First-principles data

LaFAt2 (space group R3m) / HSE06+D3(BJ) / computed largest energy gap near the Fermi level: 3.028 eV / computed E_LUMO − E_HOMO: 3.028 eV
α-germanium nitride, Na replacing Ge (Na_Ge) (site 2 of 2), 1 in 12 / DD-RSH-CAM (remark: doubtful: the moment doesn't fit the electron count, so bands are partly filled on this k-mesh) / computed largest energy gap near the Fermi level: 1.246 eV / computed E_LUMO − E_HOMO: 0.000 eV / net spin magnetization integrated over the cell: 2 μ_B / max. atomic spin moment ms: 0.617 μ_B
KH (space group Fm-3m), neutral K interstitial, 32-atom cell / DFT-PBEsol / computed largest energy gap near the Fermi level: 3.181 eV / computed E_LUMO − E_HOMO: 0.000 eV
AgTl2CrCl6 (space group C2/m) / GW (G0W0@r²SCAN) / computed largest energy gap near the Fermi level: 3.255 eV / computed E_LUMO − E_HOMO: 3.255 eV
ScRhTe (space group F-43m) / DFT (r2SCAN) / computed largest energy gap near the Fermi level: 0.838 eV / computed E_LUMO − E_HOMO: 0.838 eV
TlAlI4 (space group P21/c), Te replacing I (Te_I) (site 1 of 4), 1 in 16 / DD-RSH-CAM (remark: doubtful) / computed largest energy gap near the Fermi level: 2.635 eV
Cd2SSe (space group Pmm2), Hg replacing Cd (Hg_Cd) (site 5 of 6), 1 in 16 / r²SCANh / computed largest energy gap near the Fermi level: 1.600 eV / computed E_LUMO − E_HOMO: 1.600 eV
SnGe2Si13 (space group Cm), neutral Ge-on-Si antisite (Ge_Si) (site 3 of 9), 32-atom cell / PBE0-1/3 / computed largest energy gap near the Fermi level: 1.827 eV / computed E_LUMO − E_HOMO: 1.827 eV
cubic CaSiO3 perovskite (space group Pm-3m), Rh substituting for Si, 1 in 8 / DFT (LDA) / computed largest energy gap near the Fermi level: 2.152 eV / computed E_LUMO − E_HOMO: 0.000 eV
ScZnCrO4 (space group Imma), F replacing O (F_O) (next to 2 Cr, 1 Sc and 1 Zn), 1 in 16 / LDA+U / computed largest energy gap near the Fermi level: 1.823 eV / computed E_LUMO − E_HOMO: 0.000 eV
CsRb3Zn2Sn2 (space group Pm) / hybrid DFT (HSE06) / computed largest energy gap near the Fermi level: 0.850 eV / computed E_LUMO − E_HOMO: 0.850 eV
Ga5Al2Sb7 (space group P1) / DFT-PBEsol / computed largest energy gap near the Fermi level: 0.406 eV / computed E_LUMO − E_HOMO: 0.406 eV
silver tetraiodozincate (space group Pmn21), Li replacing Zn (Li_Zn), 1 in 4 / GFN1-xTB (tight binding) / computed largest energy gap near the Fermi level: 2.876 eV / computed E_LUMO − E_HOMO: 0.000 eV
PtGeS2Se (space group C2/m), P replacing S (P_S) (2-fold site), 8.33% P / GW (G0W0@r²SCAN) (remark: doubtful) / computed largest energy gap near the Fermi level: 0.791 eV
wolframite-type nickel molybdate (space group P2/c) / r²SCAN50 (remark: doubtful) / computed largest energy gap near the Fermi level: 6.106 eV / computed E_LUMO − E_HOMO: 6.106 eV [experiment: band gap 1.7 eV (polycrystal, 295 K, optical reflectance edge)]
orthorhombic strontium stannate (space group Pnma) / GW (G0W0@r²SCAN) / computed largest energy gap near the Fermi level: 3.916 eV / computed E_LUMO − E_HOMO: 3.916 eV [experiment: band gap 3.93 eV]